DFT results

Crystal  Space group  Case  Method  Remark  Result  expt.
PbIn9  C2  -  MACE-MPA-0 (machine-learned potential)  without LO-TO splitting  ω_max(Γ) 102 cm^-1  -
Mn₂TiSnO₆ (manganese titanium tin oxide)  R3  lattice fixed to that of Mn₂ZrSnO₆  GGA-PBE  -  max. atomic spin moment m_s 4.396 Bohr magnetons  -
zinc-blende ZnS  -  +2.4% biaxial strain parallel to (001), zero out-of-plane strain  GGA-PBE  -  reciprocal of the direction-averaged inverse hole effective mass 0.354 m₀; E_strained − E_unstrained 9.732 meV per atom; average of the two in-plane principal stresses (tension taken as positive) 3.275 GPa  unstrained ZnS (zincblende, F-43m): hole mass 0.59 m_e (300 K)
TiSi₃O₈  C2/m  -  GGA-PBEsol  -  formation energy -2.81 eV per atom  -
In₂Ga₃AlSb₆ (indium gallium aluminum antimonide)  P3m1  -  GGA-PBE  doubtful  G_H 20.34 GPa; isotropic Young's modulus in the Voigt–Reuss–Hill (VRH) scheme 52.55 GPa; elastic stiffness coefficient c11 68.74 GPa; elastic stiffness coefficient c12 35.33 GPa; elastic stiffness coefficient c13 21.12 GPa; elastic stiffness coefficient c33 85.80 GPa  -
Ge₅Si  Imm2  under uniaxial strain of -3% in the [100] direction, other dimensions fixed  GGA-PBEsol  doubtful: the gap is so narrow that the bands may be crossed or inverted  computed lowest direct bandgap 0.497 eV  -
YTi₂Ga₂Sb (yttrium titanium gallium antimonide)  P4mm  under 2 GPa  MACE-MPA-0 (machine-learned potential)  -  V/N 20.7 Å³/atom  -
FeB-type YNi  Pnma  -  GGA-PBEsol  -  lattice constant a 7.035 Å; unit-cell edge length b 4.074 Å; unit cell dimension c 5.392 Å; theoretical density 6.345 g/cc; mean nearest-neighbour (NN) spacing 2.658 Å; shortest Y–X distance (X in the first shell) 2.833 Å  a = 7.12 Å (single crystal, single-crystal rotation and Weissenberg X-ray photographs, on the paper's own axes)
PbSiN₂  P3m1  -  PBE+D3(BJ)  -  formation energy -0.18 eV per atom  -
w-BN  P6₃mc  uniaxial strain ∥ [11-20]: -0.8%  GFN1-xTB (tight binding)  -  E_strained − E_unstrained 1.040 meV per atom; σ_uniaxial (tensile > 0) -7.100 GPa  -
Cs₂AgSbCl₆ double perovskite  Fm-3m  -  GGA-PBEsol  -  static dielectric constant κ 13.0  -
SnPbGe₂ (tin lead germanide)  P-4m2  -  RPBE  -  formation energy 0.12 eV per atom  -